Calculated properties

DFT-PBEsol gives AlGa2As3 [P3m1] a formation energy from the elements of -0.35 eV per atom.
AM05 predicts that V5CN4 [I4/m] (remark: doubtful: it includes the strain energy of another functional's geometry) has a formation energy from the elements of -1.15 eV per atom.
MACE-MPA-0 (machine-learned potential) gives ScZnInC2 [P-4m2] a formation energy from the elements of 0.46 eV per atom.
revPBE gives rutile TiO2 [P42/mnm] (remark: doubtful: it includes the strain energy of another functional's geometry) a formation energy from the elements of -2.84 eV per atom. Experiment gives it a formation enthalpy of -943.9 kJ/mol (298 K, CODATA review of thermochemical data).
DFT-PBEsol predicts that ScGeInTe4 [I-4m2] has a formation energy from the elements of -0.42 eV per atom.
DFT-PBE predicts that hexagonal Ta5Si3 (remark: doubtful: it includes the strain energy of another functional's geometry) has a formation energy from the elements of -0.49 eV per atom. Experiment gives Ta5Si3 (I4/mcm) a formation enthalpy of -335 kJ/mol, or -0.434 eV/atom (298 K).
LAK gives TiNb3Ru6Al2 [P-3m1] (remark: doubtful: it includes the strain energy of another functional's geometry) a formation energy from the elements of -0.73 eV per atom.
DFT-PBEsol gives NbMoN2 [P-3m1] a formation energy from the elements of -0.93 eV per atom.
PET-OMat-S (machine-learned potential) gives CrFePt2Ni4 [Pmmm] a formation energy from the elements of -0.15 eV per atom.
PW91 gives Li2TaNbO6 [R3] a formation energy from the elements of -2.69 eV per atom.
DFT-PBEsol gives Cd3MgS3Se [R3m] a formation energy from the elements of -0.79 eV per atom.
MACE-MPA-0 (machine-learned potential) gives Ta2NbVC3 [R3m] a formation energy from the elements of -0.58 eV per atom.
DFT (r2SCAN) gives GeTi3C3Sn [P3m1] (remark: doubtful: it includes the strain energy of another functional's geometry) a formation energy from the elements of -0.10 eV per atom.
PET-OMat-S (machine-learned potential) predicts that AuGa [Cmmm] has a formation energy from the elements of -0.12 eV per atom.
SCAN predicts that RuNiSi4 [R-3m] (remark: doubtful: it includes the strain energy of another functional's geometry) has a formation energy from the elements of -0.35 eV per atom.
PET-OMat-S (machine-learned potential) gives PbSiGe2 [Cm] (P1-ordered, unlike-pair fraction 50%) a formation energy from the elements of 0.24 eV per atom.
DFT-PBE gives Y2Sc3N5 [Immm] a formation energy from the elements of -1.84 eV per atom.
DFT-PBEsol predicts that Ta2VC3 [P-3m1] has a formation energy from the elements of -0.59 eV per atom.
DFT-PBE predicts that InGa3O6 [R-3] (R-3 order with 50% unlike pairs) (remark: doubtful: it includes the strain energy of another functional's geometry) has a formation energy from the elements of -1.70 eV per atom.
revTPSS gives TaWC2 [Pmm2] a formation energy from the elements of -0.27 eV per atom.
DFT-PBEsol gives Fe3Rh4In [Pmmm] a formation energy from the elements of -0.05 eV per atom.
PBE+D3(BJ) gives Cd3S2Se [P3m1] (remark: doubtful: it includes the strain energy of another functional's geometry) a formation energy from the elements of -0.66 eV per atom.
DFT-PBE gives ZrPt3Si3Ge [Pm] (remark: doubtful: it includes the strain energy of another functional's geometry) a formation energy from the elements of -0.52 eV per atom.
TPSS gives ZrRuSi [P-62m] (remark: doubtful: it includes the strain energy of another functional's geometry) a formation energy from the elements of -0.98 eV per atom.